Formula; Symmetry; System; Method; Remark; Result; experiment
C10H8N6; P2_1/c; [100]–[010] shear strain: +2.25%; HSE06+D3; -; "calculated minimum direct band gap 4.309 eV; strain energy 0.104 meV per atom; shear stress component 0.145 GPa"; -
C15 Co2Zr; Fd-3m; under biaxial strain of +1.5% in the (001) plane, other dimensions fixed; r2SCAN; -; lowest q = 0 optical phonon frequency ν_opt (minus sign if imaginary) 109.7 1/cm; -
Ru2CoSb; Fm-3m; -; LDA; -; calculated energy band gap 0.00 eV; -
N; P2_1; pressure: 4 GPa; HSE06+D3; -; calculated energy band gap 8.50 eV; N2 (Pa-3): optical gap = 8.5 eV (film, 6 K, VUV absorption)
C2H4S2; Pna21; -; r2SCAN-L; -; electron band mass 2.70 m_0; -
NbCo; Pnma; -; HSE06; -; DOS within ~0.4 eV of EF 0.663 states/eV per atom; -
hexagonal La2O3; P-3m1; +1.2% shear strain between [0001] and [1-100]; r2SCAN; -; "strain energy 0.471 meV per atom; shear stress component 0.772 GPa"; -
Pb6SSeTe4; Cm; -; PBEsol; -; E_form -0.41 eV atom⁻¹; -
Au11Mn3; C2/m; -; PBEsol; -; E_form -0.06 eV atom⁻¹; -
monoclinic Ag2CO3; -; +2% uniaxial deformation along [001]; DD-r2SCANH; -; calculated energy band gap 2.89 eV; unstrained Ag2CO3 (monoclinic, P21/m): band gap = 2.5 eV
Sr5Se4Te; I4/m; -; r2SCAN+rVV10; -; E_form -2.30 eV atom⁻¹; -
MoSTe; P3m1; lattice parameters set to TiSTe values; BEEF-vdW; doubtful; DOS within ~0.2 eV of EF 0.431 states/eV per atom; -
Ti2FeIr2PdZnGa; I212121; +2.4% uniaxial strain along [100]; HSE06; -; calculated energy band gap 0.00 eV; -
U2NBiTe2; P-4m2; -; rVV10; -; E_form -0.10 eV atom⁻¹; -
Ga7As3Bi4; R3m; -; PBEsol; -; atomic volume 27.7 Å^3/atom; -
ZrHf4BN4; I4/m; -; PBEsol; -; E_form -1.75 eV atom⁻¹; -